Computed values

Ga3Te2S, sheet by revPBE+D3(BJ) -> electron affinity χ 3.62 eV
TaAsP(1 0 0) slab in C2/m, 8.0 Å film by DFT-PBE (remark: doubtful: it includes the strain energy of another functional's geometry) -> surface energy per unit area 1.28 J/m^2
ordered W0.5Mo0.5Si2(1 0 0) slab in C2/m, 11.8 Å film by DFT-PBEsol -> calculated E_gap 0.00 eV
PbCdSeTe(11-20) slab in R3m, 4.3 Å film by DFT-PBE (remark: doubtful: it includes the strain energy of another functional's geometry) -> surface energy per unit area 0.09 J/m^2
Mg2HfSiAs4 in I-4, substitutional aluminum on the silicon site, 1 in 4 by mBJ -> largest atomic spin magnetic moment 0.081 μB
MgZn4S5 in Imm2 by DFT (LDA) (remark: doubtful: it includes the strain energy of another functional's geometry) -> formation energy per atom -0.95 eV atom⁻¹
Si2AsP, sheet by DFT-PBE -> formation energy per atom -0.12 eV atom⁻¹
HfVO4 in Cmmm by revPBE (remark: doubtful: it includes the strain energy of another functional's geometry) -> formation energy per atom -2.72 eV atom⁻¹
Ni2B in I4/mcm, (101) surface, 4.9 Å film by DFT (LDA) -> WF 5.18 eV
behierite (BTaO4), substitutional tungsten on the tantalum site, 1 in 6 by DFT-PBEsol -> a 6.234 Å, c 5.471 Å, average distance from the dopant site to its 8 nearest neighbors 2.056 Å, ΔV/V (per-atom volumes) 0.064 %
brucite MgH2O2 in P-3m1, sheet, 2 layers by MACE-MPA-0+D3(BJ) (machine-learned potential) -> cleavage energy E_cl 0.47 J/m^2
fcc elemental silver(1 1 1) slab, 4.8 Å film by r2SCAN+rVV10 -> WF 4.45 eV [observed: work function 4.53 eV ((111) face, recommended value from a review of measurements)]
KZnSb in P-6m2 by PET-OMat-S (machine-learned potential) -> volume per atom 32.6 Å^3/atom [observed: KZnSb (P63/mmc): volume 31.24 Å³/atom (diffraction)]
ordered Cd0.6Zn0.4S(0 1 0) slab in Cm, 4.0 Å film by DFT-PBEsol -> calculated E_gap 2.44 eV
monoclinic aluminium niobate by DFT-HSE06 -> calculated smallest direct gap 5.312 eV
ordered MoS0.5Se1.5 in P3m1, substitutional antimony on the selenium site (site 3 of 3), 1 in 12 by PBE+D3(BJ) (remark: doubtful) -> net magnetic moment of the simulation cell (spin only) 0.474 μB, largest atomic spin magnetic moment 0.058 μB
zinc-blende gallium antimonide(1 1 0) slab, 10.8 Å film by LAK (remark: doubtful: it includes the strain energy of another functional's geometry) -> surface energy per unit area 0.55 J/m^2
PdNiSi2 in P2_1 by DFT-PBEsol -> a 4.502 Å, b-axis length 4.822 Å, c 4.658 Å, crystal density 7.274 g/cm³, mean nearest-neighbour distance 2.402 Å, β (conventional cell) 92.33 degrees
Sr3ZrTi2O9 in P-3m1, neutral zirconium on the titanium site, 30-atom cell by DFT (LDA) -> average outward displacement of the defect's nearest neighbors 0.087 Å, maximum change in position of a host atom 0.112 Å
FeNi2(1 0 0) slab in I4/mmm, 5.0 Å film by EAM (force field) -> surface energy per unit area 2.06 J/m^2
BaMg2Pb2 in P4/nmm by vdW-DF-C09 (remark: doubtful: it includes the strain energy of another functional's geometry) -> formation energy per atom -0.44 eV atom⁻¹
alpha-germanium monosulfide, sheet, 2 layers by DFT (LDA) -> electron affinity χ 3.75 eV [observed: GeS (Pnma): electron affinity 4.11 eV (photoemission ionisation energy minus band gap)]
CoPdPtNi in Pm by DFT-PBEsol -> volume per atom 12.8 Å^3/atom
Lu2Sc3N5(0 1 0) slab in Immm, 9.2 Å film by DFT-PBE -> ionization potential (IP) 3.39 eV
rock-salt lead(II) selenide, neutral hydrogen interstitial defect, 32-atom cell, Se-rich by SevenNet-l3i5 (machine-learned potential) -> defect formation energy 1.04 eV
CoPdNi in P3m1, (11-20) surface, 7.8 Å film by vdW-DF2 -> magnetic moment 0.94 μB/atom
In6Al2P6SbAs in Cm by DFT (LDA) (remark: doubtful: it includes the strain energy of another functional's geometry) -> formation energy per atom -0.26 eV atom⁻¹
NbZn3, (111) film, about 9 Å thick, with Ir for the outermost Zn by DFT-PBE -> WF 5.05 eV
TaSiC2 in R3m by MACE-MPA-0 (machine-learned potential) -> K_0 166 GPa
InBPAs(11-20) slab in P3m1, 3.7 Å film by DFT-PBEsol -> electron affinity χ 4.38 eV
GaAl2P3 in Imm2, (010) surface, 5.8 Å film by WC -> ionization potential (IP) 5.54 eV
Bi2Sb2S3Te3, sheet by DFT-PBE -> a 4.173 Å, b-axis length 7.250 Å, thickness t measured between outermost atomic centres 7.407 Å